Simulation summary

1. LiV3O4 [Pm-3m, #221]: r²SCAN+U max. atomic moment 1.96 μ_B, magnetisation μ0M 0.00 T, spin polarization ratio at the Fermi energy (absolute value) 0.0 %, energy advantage of parallel spin alignment over the best alternative arrangement -254.1 meV per magnetic atom
2. CuNiF6 [P-1, #2]: r²SCAN+U max. atomic moment 1.58 μ_B, magnetisation μ0M 0.13 T
3. Fe2BrF5 [Imm2]: r²SCAN+rVV10 max. atomic moment 3.90 μ_B, magnetisation μ0M 0.00 T, energy advantage of parallel spin alignment over the best alternative arrangement -181 meV per magnetic atom
4. Li2CoFe3O6 [C2/m]: r²SCAN+U (remark: the magnetic order is undecided) max. atomic moment 3.98 μ_B, magnetisation μ0M 1.14 T, energy advantage of parallel spin alignment over the best alternative arrangement -44 meV per magnetic atom
5. FeCoSi [P-3m1, #164]: r²SCAN max. atomic moment 2.92 μ_B, magnetisation μ0M 1.09 T, spin polarization ratio at the Fermi energy (absolute value) 100 %
6. NdCrOS [R-3m, #166]: r²SCANh (remark: 4f moments left out) max. atomic moment 3.69 μ_B, magnetisation μ0M 0.00 T, energy advantage of parallel spin alignment over the best alternative arrangement -387 meV per magnetic atom
7. SnReF6 [Fm-3m, #225]: r²SCAN max. atomic moment 1.50 μ_B, magnetisation μ0M 0.00 T, energy advantage of parallel spin alignment over the best alternative arrangement -1 meV per magnetic atom
8. LaMg2RuO6 [C2/m]: r²SCAN+rVV10 max. atomic moment 1.60 μ_B, magnetisation μ0M 0.00 T, energy advantage of parallel spin alignment over the best alternative arrangement -32 meV per magnetic atom
9. VTcCl6 [P-1]: r²SCAN+U+rVV10 max. atomic moment 2.26 μ_B, magnetisation μ0M 0.00 T
10. K3FeO4 [Pnma, #62]: r²SCANh max. atomic moment 2.14 μ_B, magnetisation μ0M 0.00 T, energy advantage of parallel spin alignment over the best alternative arrangement -1 meV per magnetic atom
11. CoRe2O8 [C2/m, #12]: r²SCAN+rVV10 max. atomic moment 2.57 μ_B, magnetisation μ0M 0.00 T [experiment: CoRe2O8 (P-3m1): saturation moment per atom = 0.1818 μB (powder, 2 K, VSM M-H curve to 9 T)]
12. KVCl3 [P63/mmc, #194]: GGA-PBE max. atomic moment 2.24 μ_B, magnetisation μ0M 0.00 T, energy advantage of parallel spin alignment over the best alternative arrangement -216 meV per magnetic atom